Q: What does PBE+D3 give for rock-salt BaS (-1% strain applied along the [001] axis)?
A: The calculated Eg (direct) is 2.279 eV.
When unstrained BaS (NaCl structure, Fm-3m) is measured, the smallest direct gap is 3.94 eV (2 K, at X).

Task: estimate the r²SCAN result for orthorhombic La₂TiO₅ (+1% isotropic strain within the (010) plane).
Answer: calculated Eg (direct) 3.982 eV

Task: estimate the HSE06@PBE result for ordered WS₀.₅Se₁.₅ (No. 10) (+2% isotropic strain within the (001) plane).
Answer: calculated Eg (direct) 1.731 eV

Q: What does LAK give for SrSnO2 (Cmc21)?
A: The calculated Eg (direct) is 1.423 eV.

Q: What does GLLB-SC give for ordered WSe₀.₅Te₁.₅ (No. 156)?
A: The calculated Eg (direct) is 1.133 eV.

Task: estimate the r2SCAN+D4 result for cubic perovskite LaAlO₃ (-0.75% isotropic strain within the (001) plane).
Answer: calculated Eg (direct) 4.048 eV
When unstrained LaAlO3 (R-3c) is measured, the band gap is 5.6 eV (single crystal, optical measurement).

Q: What does GGA-PBEsol give for rutile ZnF₂ (+1.5% strain applied along the [001] axis)?
A: The calculated Eg (direct) is 3.351 eV.
Experiment gives unstrained ZnF2 (P42/mnm) a band gap of 7.0 eV.

Task: estimate the HSE06@PBE result for tetragonal WO₃ (No. 129) (-1% isotropic strain within the (001) plane).
Answer: calculated Eg (direct) 2.235 eV
Measurements on unstrained WO3 (P21/c) find a smallest direct gap of 3.5 eV (direct optical gap, photoelectrochemical).